DFT (r2SCAN) gives V2B2C (R-3m) a net magnetization of 0.0 Bohr magnetons per atom. DFT (r2SCAN) gives HfTi2HgC2Bi (R3m) a bulk modulus K of 105 GPa. hybrid DFT (HSE06) predicts that Ca2Sb2O7 (P3121, no. 152) has a cell volume per atom of 13 Å^3/atom. When Ca2Sb2O7 (Fd-3m) is measured, the volume is 12.27 Å³/atom (diffraction). DFT (r2SCAN) predicts that a (111) slab of Fe2SiB2 (Cmmm, no. 65) has a γ_surf of 1.4 J/m^2. DFT (r2SCAN) gives YGeNbO6 (P21/c, no. 14) a net magnetization of 0.0 Bohr magnetons per atom. DFT (r2SCAN) predicts that LiAl2TaW2N6 (Cmcm, no. 63) has a net magnetization of 0.0 Bohr magnetons per atom. DFT (r2SCAN) predicts that the (0001) surface of Sc3ZrN (R-3m) has a work function of 3.7 eV. DFT (r2SCAN) gives the (102) surface of Mg2SnSiP4 (I-4) a γ_surf of 0.9 J/m^2. hybrid DFT (HSE06) gives RbBa3Hf3O8F3 (P4/nmm, no. 129) a computed direct band gap of 5.48 eV. the study of doping limits (r2SCAN, against HSE06's band edges) gives In3AlO6 (Ia-3) a p-type Fermi-level pinning energy above the valence-band maximum of 0.85 eV and an n-type dopability limit below the conduction-band minimum (CBM) of -0.94 eV. hybrid DFT (HSE06) predicts that ZnGaAlO4 (Imma, no. 74) has a computed energy band gap of 5.1 eV. DFT (r2SCAN) predicts that BaCu2Al (R-3m, no. 166) has a net magnetization of 0.0 Bohr magnetons per atom. r2SCAN+U gives LaFeGe2O7 (P3221, no. 154) a net magnetization of 0.0 Bohr magnetons per atom. DFT (r2SCAN) gives a (100) slab of ZrSiSb (Pnma, no. 62) a γ_surf of 1.2 J/m^2. r2SCAN+rVV10 gives Cs4Te3Se (P2/m, no. 10) a computed energy band gap of 1.3 eV. r2SCANh predicts that Na3Bi2O6 (P2/c, no. 13) has a net magnetization of 0.0 Bohr magnetons per atom. DFT (r2SCAN) gives Lu2Ti2O5Se2 (R3m) a bulk modulus K of 55 GPa. DFT (r2SCAN) predicts that Ta2Re4Fe6Os (R-3m, no. 166) has a ρ_calc of 15.50 g/cm³, a formation energy with respect to competing phases of 185 meV atom⁻¹, an atomisation energy per atom of 6.31 eV per atom and a density of states at the Fermi energy of 0.92 per eV per atom. RPBE predicts that a (100) slab of W2AlGeSi2 (Aem2, no. 39) (slab: large) has a DFT (RPBE) adsorption energy for C* of 1.66 eV, a DFT (RPBE) adsorption energy for O* of -1.08 eV and a carbon adsorption energy minus oxygen adsorption energy calculated with the RPBE functional of 2.74 eV. DFT (r2SCAN) gives VRhIr2Pt2 (C2/m) a max. atomic moment of 0.56 μB, a net magnetization of 0.00 T, a spin polarization ratio at the Fermi energy (absolute value) of 0.00 % and an energetic preference for ferromagnetism over the lowest-lying alternative ordering of -6 meV per magnetic atom. hybrid DFT (HSE06) predicts that RaBi2O6 (P-31m, no. 162) has a net magnetization of 0.0 Bohr magnetons per atom. DFT (r2SCAN) gives Ge20Si3 (Pm-3n, no. 223) a ρ_calc of 4.39 g/cm³, a formation energy with respect to competing phases of 64 meV atom⁻¹ and an atomisation energy per atom of 3.92 eV per atom. DFT (r2SCAN) predicts that ThNi5 (P6/mmm) (elements: metals) (remark: another defect is cheaper) has a ΔE for the lowest-energy site swap of two unlike atoms of 6.45 eV. r2SCAN+rVV10 gives CsPd5SnTe2 (P4/mmm, no. 123) a net magnetization of 0.0 Bohr magnetons per atom. DFT (r2SCAN) predicts that a (0001) slab of Ru3Cd (P-3m1, no. 164) has a γ_surf of 0.4 J/m^2. DFT (r2SCAN) gives ThCu4Zn (F-43m) an E_f of -0.2 eV per atom. DFT (r2SCAN) gives Cu2PdAuO4 (Pnnm) a bulk modulus K of 161 GPa. hybrid DFT (HSE06) predicts that Ti2OsIr2Ge2 (F-43m, no. 216) has a B (HSE06) of 235 GPa, a G_HSE06 of 116 GPa and a Young's modulus calculated with HSE06 of 298 GPa. PBEsol ΔSCF, scaled to measurement predicts that LuSiO2N (C2/c) has an estimated E_abs (Ce³⁺, lowest 4f→5d) of 3.45 eV. r2SCAN+rVV10 gives K2Au (P63/mmc, no. 194) a ρ_calc of 3.22 g/cm³, a formation energy with respect to competing phases of 116 meV atom⁻¹, an atomisation energy per atom of 1.96 eV per atom and a density of states at the Fermi energy of 0.60 per eV per atom. vdW-DF3-opt2 predicts that Nb4Si2S8Cl3F3 (R3m, no. 160) has a net magnetization of 0.0 Bohr magnetons per atom. DFT (r2SCAN) gives NaNb9C6Se6 (P-31m, no. 162) a cell volume per atom of 17 Å^3/atom.